Crystal	Symmetry	Case	Functional	Remark	Result	experiment
B2CoFe	Amm2	-	RPA@PBEsol	doubtful: it includes the strain energy of another functional's geometry	ΔE_f -0.25 eV atom⁻¹	-
GdVO4	P4/nbm	-3% uniaxial strain along [110]	r²SCAN	-	net magnetization 1.17 μB/atom	-
Cl4LiY	C2/m	-	rVV10	doubtful	reciprocal of the direction-averaged inverse hole effective mass 1.602 m0	-
CoFe2Ge	P4/mmm	under biaxial strain of +1% in the (100) plane, other dimensions fixed	HISS	-	calculated band gap E_g 0.00 eV	-
Hf3Si2	P4/mbm	-2% biaxial strain in the (110) plane	LAK	-	N(E) within ~0.2 eV of E_F 0.586 states/eV per atom	-
LiIn2NbO6	R3	-	SevenNet-0+D3(BJ) (machine-learned potential)	without LO-TO splitting	highest Γ-point phonon frequency 690 1/cm	-
Cd4Se5Sn	I4/mmm	-	r²SCAN	-	mean atomic volume 23.8 Å³ per atom	-
CaGaH5	P21	+3% (001) biaxial strain	BLYP+D3(BJ)	-	strain energy 4.629 meV per atom; avg. in-plane stress (+ = tension) 2.343 GPa	-
AlBaLiSb2	I-4m2	-	MACE-MPA-0 (machine-learned potential)	-	ΔE_f -0.67 eV atom⁻¹	-
Al3Au2CuHfTi2	Amm2	-	GGA-PBEsol	doubtful	total EPC strength λ 0.491; conduction-electron mean free path at room temperature 2.437 nm	-
Au3Ni3Pd2	C222	-	LDA	-	N(E) within ~0.4 eV of E_F 1.462 states/eV per atom; spin polarization near the Fermi level -42.48 %; highest spin moment of any atom 0.633 μB	-
Al3NAs2	I-4m2	+1.5% uniaxial strain along [110]	AM05	-	mean atomic volume 17.8 Å³ per atom	-
Ga2InP3	P3m1	+0.8% (0001) biaxial strain	GLLB-SC	-	calculated band gap E_g 1.75 eV	-
AlNbO4	F-43m	-	HSE	-	Voigt-Reuss-Hill Poisson ratio ν_VRH 0.396; longitudinal wave velocity of the polycrystalline aggregate 7.827 km s⁻¹; transverse wave speed c_T in a polycrystalline solid 3.248 km s⁻¹; Debye temperature derived from elastic moduli 382.5 K	-
CoSn2	Fm-3m	+0.5% biaxial strain in the (001) plane	r2SCAN+rVV10+SOC	-	calculated band gap E_g 0.00 eV	-
Al2Ru	I4/mmm	-1.5% uniaxial strain parallel to [110]	GGA-PBEsol	-	mean atomic volume 13.6 Å³ per atom	-
ZrS2	R-3m	+3% biaxial strain in the (0001) plane	rev-vdW-DF2	-	mean atomic volume 24.0 Å³ per atom	-
AlBa3Ga2La3Si3	C2	-	HSE	-	calculated band gap E_g 0.00 eV	-
BS	P-3m1	-	r2SCAN+D3(BJ)	doubtful: two programs disagree under rev-vdW-DF2	c-axis κ_lat at room temperature 6.438 W m⁻¹ K⁻¹	-
MoS6SnW	Cm	+1% uniaxial strain parallel to [010]	r2SCAN+D3(BJ)	without LO-TO splitting	highest Γ-point phonon frequency 429 1/cm	-
TiO2(B)	C2/m	-	GGA-PBEsol	-	mean atomic volume 11.8 Å³ per atom	TiO2 (P42/mnm): volume 10.41 Å³/atom (diffraction)
MoGeO2	R-3m	-2% uniaxial strain along [11-20]	HSE12s	doubtful	N(E) within ~0.2 eV of E_F 0.279 states/eV per atom	-
CdHfN2	R-3m	-	r²SCAN	-	lattice parameter a 3.286 Å; unit-cell parameter c 16.27 Å; mass density 10.45 g/cm^3; average nearest-neighbor distance 2.276 Å; shortest bond length from Cd to its first coordination sphere 2.461 Å; maximum first-shell Cd–neighbour separation r_max 2.461 Å	-
HfPtS3Te	P3m1	-	optB88-vdW	-	frequency of the lowest Γ-point optical mode (negative values denote imaginary frequencies) 17.37 1/cm	-
GaLa3O6	Cmc21	at p = 12 GPa	HSE	-	calculated band gap E_g 5.76 eV	-
EuLaPo2	P4/mmm	+2.25% [001]/[100] shear strain	PBEsol+U	-	N(E) within ~0.2 eV of E_F 0.443 states/eV per atom; mean magnitude of the group velocity on the Fermi surface 6.105 10⁵ m/s; spin polarization near the Fermi level 5.88 %; highest spin moment of any atom 6.752 μB; strain energy 0.652 meV per atom; shear component of the stress tensor 0.268 GPa	-
Hg4SeTe3	P-43m	-	r²SCAN	-	max. Γ phonon freq. (computed cell) 145.4 1/cm; HgTe–HgSe mixing energy (F-43m endmembers as reference) 8.726 meV per atom	-
CaFe2Si2	Fmmm	-	r²SCAN	-	lattice parameter a 5.443 Å; unit-cell parameter b 5.447 Å; unit-cell parameter c 10.53 Å; mass density 4.423 g/cm^3; average nearest-neighbor distance 2.495 Å; average nearest-neighbor distance around Fe (CN = 4) 2.371 Å	-
AuPd3	I4/mmm	at p = 4 GPa	HSE	-	frequency of the lowest Γ-point optical mode (negative values denote imaginary frequencies) 123.8 1/cm	-
LiS2Y	R-3m	-	GGA-PBEsol	-	mean atomic volume 19.6 Å³ per atom	-
LaPdAs	I41md	-	HSE	-	stiffness matrix element C33 185.2 GPa; stiffness matrix element C44 29.69 GPa; Voigt-Reuss-Hill Poisson ratio ν_VRH 0.333; longitudinal wave velocity of the polycrystalline aggregate 4.385 km s⁻¹; transverse wave speed c_T in a polycrystalline solid 2.192 km s⁻¹; Debye temperature derived from elastic moduli 258.9 K	-
CaO2Sr	Pnma	-	rigid-ion Morse (force field)	-	bulk modulus B_0 81 GPa	-